AlN (Fm-3m), -1% biaxial strain in the (110) plane / SG4 / atomic volume 8.1 A^3/atom [experiment: unstrained AlN (P63mc): volume = 10.43 Å³/atom (diffraction)]
Cs2NaLiZn2O4 (Cm) / DFT-PBEsol / atomic volume 16.1 A^3/atom
MgLaAgIn (F-43m) / DFT-r2SCAN / atomic volume 24.9 A^3/atom
CaGe (Cmcm), -1.5% biaxial strain in the (001) plane / DFT-r2SCAN / atomic volume 24.1 A^3/atom
K3LaBr6 (C2/m) / MACE-MPA-0+D3(BJ) (machine-learned potential) / atomic volume 38.8 A^3/atom
YZnPO (R-3m) / r2SCAN0 / atomic volume 16.3 A^3/atom
NbCo2Cu (Fm-3m), -1.5% biaxial strain in the (001) plane / DFT-HSE06 / atomic volume 12.0 A^3/atom
PdSe2 (Pa-3) / DFT-HSE06 / atomic volume 19.9 A^3/atom [experiment: PdSe2 (Pbca): volume = 21.20 Å³/atom (diffraction)]
KLiNb2O6 (R3m) / DFT-r2SCAN / atomic volume 12.7 A^3/atom
L12 NbRh3 / optPBE-vdW / atomic volume 14.8 A^3/atom [experiment: volume = 14.43 Å³/atom (diffraction)]
BaRhPO6 (P312) / DFT (LDA) (remark: doubtful) / atomic volume 13.0 A^3/atom
yavapaiite-type BaGeP2O8 (C2/m) / DFT-HSE06 / atomic volume 13.2 A^3/atom [experiment: volume = 12.95 Å³/atom (293 K, diffraction)]
CaYGe2 (Amm2) / TPSS / atomic volume 23.3 A^3/atom
Ti2ZnAl (P4/mmm) / rMS-RPBEl / atomic volume 15.8 A^3/atom
Al3PSb2 (I-4m2), -4.5% biaxial strain in the (001) plane / PET-OMAD-S (machine-learned potential) / atomic volume 24.7 A^3/atom
Zn2SnS4 (I-42m) / DFT-PBEsol / atomic volume 21.8 A^3/atom
Mg4Hg2TeS5 (P1) / DFT-r2SCAN / atomic volume 25.3 A^3/atom
Sr2AlO4 (I4/mmm) / AM05 / atomic volume 12.8 A^3/atom
cuprite (Cu2O) / r2SCAN+D4 / atomic volume 12.6 A^3/atom [experiment: volume = 12.96 Å³/atom (diffraction)]
PdAl (R-3m) / vdW-DF2 / atomic volume 15.5 A^3/atom
WSTe (R3m), at 1.5 GPa / r2SCAN+rVV10 / atomic volume 20.9 A^3/atom
GaAl2N3 (Immm), +0.75% biaxial strain in the (010) plane / MACE-MPA-0 (machine-learned potential) / atomic volume 8.9 A^3/atom
YPdMgGe2 (I-4m2) / DFT-r2SCAN / atomic volume 18.8 A^3/atom
antiperovskite Ti3InN, +2% biaxial strain in the (001) plane / r2SCAN+D3(BJ)-ATM+SOC / atomic volume 14.6 A^3/atom